PET-OMAD-S (machine-learned potential) run on Mg2SeTe3Zn2 (R3m, rhombohedral) finished: bulk modulus = 43 GPa
MACE-MPA-0+D3(BJ) (machine-learned potential) run on AlN (F-43m) finished: bulk modulus = 211 GPa [experiment: AlN (wurtzite, P63mc): bulk modulus = 210 GPa (300 K, adiabatic, derived from single-crystal stiffnesses)]
SevenNet-0+D3(BJ) (machine-learned potential) run on ScLuO3 (R-3c) finished: bulk modulus = 138 GPa
MACE-MPA-0 (machine-learned potential) run on wurtzite CdS finished: bulk modulus = 51 GPa [experiment: bulk modulus = 59 GPa (hexagonal, polycrystal, 293 K)]
DFT-LDA run on hexagonal K3Sb finished: bulk modulus = 17 GPa
PET-MAD-S 1.6 (machine-learned potential) run on rock-salt PbSe (Fm-3m, cubic) finished: bulk modulus = 47 GPa [experiment: bulk modulus = 54 GPa (cubic, from single-crystal elastic constants)]
MACE-MPA-0 (machine-learned potential) run on ZnCdGaIn3O8 (R3m) finished: bulk modulus = 132 GPa
PET-MAD-S 1.6+D3(BJ) (machine-learned potential) run on MoNa2O6Zr (R3, rhombohedral) finished: bulk modulus = 125 GPa
MACE-MPA-0 (machine-learned potential) run on Sn3N4 (I-43d) finished: bulk modulus = 111 GPa [experiment: Sn3N4 (γ, spinel, Fd-3m): bulk modulus = 149 GPa (equation of state)]
PET-OMAD-S (machine-learned potential) run on N2RuW (R-3m, rhombohedral) finished: bulk modulus = 340 GPa
PET-OMat-S (machine-learned potential) run on ordered Zr0.125Ti0.875N (C2/m, monoclinic) finished: bulk modulus = 265 GPa
SevenNet-l3i5 (machine-learned potential) run on MgCo6Ga6 (P6/mmm) finished: bulk modulus = 145 GPa
PBE+D2 run on wurtzite BeSe finished: bulk modulus = 83 GPa [experiment: BeSe (zinc blende (B3), F-43m): bulk modulus = 92.2 GPa (powder, 300 K)]
PET-OMat-S (machine-learned potential) run on Hf3Ge (Pm-3n), on the lattice of Nb3Ge finished: bulk modulus = 197 GPa
PBE+D4 run on simple cubic Bi (Pm-3m, cubic) finished: bulk modulus = 52 GPa [experiment: Bi (R-3m): bulk modulus = 31.5 GPa (300 K)]
DFT (PBE) run on Sn2GeSiO8 (Cmm2) finished: bulk modulus = 194 GPa
GFN1-xTB (tight binding) run on wurtzite GaP (P63mc) finished: bulk modulus = 69 GPa [experiment: GaP (zincblende, F-43m): bulk modulus = 88.2 GPa (ultrasonic)]
vdW-DF-cx run on GaSb finished: bulk modulus = 50 GPa [experiment: bulk modulus = 56.14 GPa (298 K, isothermal)]
SevenNet-0+D3(BJ) (machine-learned potential) run on N2OTi2 (Cmc2_1, orthorhombic) finished: bulk modulus = 39 GPa
DFT-LDA run on rock-salt LaN (Fm-3m) finished: bulk modulus = 137 GPa [experiment: bulk modulus = 135.5 GPa (powder, high-pressure XRD)]
PET-OMat-S (machine-learned potential) run on ordered Hf0.5Zr0.5Ga3 (I4mm, tetragonal) finished: bulk modulus = 93 GPa
PET-OMat-S (machine-learned potential) run on Fe4TiY (F-43m, cubic) finished: bulk modulus = 94 GPa
r2SCAN meta-GGA run on S (P3_221, trigonal) finished: bulk modulus = 12 GPa [experiment: S (Fddd): bulk modulus = 7.61 GPa (298 K)]
PET-OMAD-S (machine-learned potential) run on Ge3Si3N8 (C2) finished: bulk modulus = 221 GPa